| compound | space group | method | volume [Å³ per atom] | expt. |
|---|---|---|---|---|
| Ir₄B | Pmmn, #59 | r2SCAN meta-GGA | 13.2 | - |
| InGaS₃ | Pnnm, #58 | r2SCAN+rVV10 | 22.3 | - |
| Zr₃NbNi₂ | Fd-3m, #227 | r2SCAN meta-GGA | 17.8 | - |
| AgReO₄ | F-43m, #216 | r2SCAN meta-GGA | 33.0 | AgReO4 (I41/a): volume = 14.18 Å³/atom (297 K, diffraction) |
| Fe₂PdS₄ | Imma, #74 | r2SCAN+rVV10 | 17.2 | - |
| LaInGa₂O₆ | Pbca, #61 | r2SCAN meta-GGA | 13.3 | - |
| Zr3TiN5 | C2/m | r2SCAN meta-GGA | 11.6 | - |
| Sr₂CrOsO₆ | P2₁/m, #11 | r2SCAN+U | 11.9 | - |
| Cu₂Ni₅O₈ | I4/m, #87 | r2SCAN+U | 9.7 | - |
| ScNbSe4 | P-3m1 | r2SCAN+rVV10 | 24.6 | - |
| TeS2 | Ama2 | r2SCAN+rVV10 | 29.6 | - |
| ilmenite-type ZnSnO3 | R-3 | r2SCAN meta-GGA | 11.4 | - |
| SrZnSb₃ | C2/m, #12 | r2SCAN meta-GGA | 29.1 | - |
| Zn11Cr4TiN16 | P-4 | DFT (PBEsol) | 11.2 | - |
| GeSe3S | Ama2 | r2SCAN+rVV10 | 27.7 | - |
| Pb₂TiSi₂O₈ | P4bm, #100 | r2SCAN meta-GGA | 14.2 | - |
| VPdGe | Pnma, #62 | r2SCAN meta-GGA | 15.2 | - |
| Cd₄AlPTe₄ | Cm, #8 | r2SCAN+rVV10 | 31.0 | - |
| Ga₂SiO₃ | P-1, #2 | r2SCAN meta-GGA | 15.1 | - |
| MnWO₄(SeO₃) | P-1, #2 | r2SCAN+U+rVV10 | 11.8 | - |
| Ni₄Bi₂S | P4/mmm, #123 | r2SCAN+rVV10 | 18.8 | - |
| Zr3MnRuAlO | F-43m | r2SCAN meta-GGA | 15.8 | - |
| GaSnTaS5 | P1 | r2SCAN+rVV10 | 22.6 | - |
| ordered Sr₀.₅Ca₀.₅FeAs₁.₅P₀.₅ | Pm, #6 | r2SCAN meta-GGA | 20.8 | - |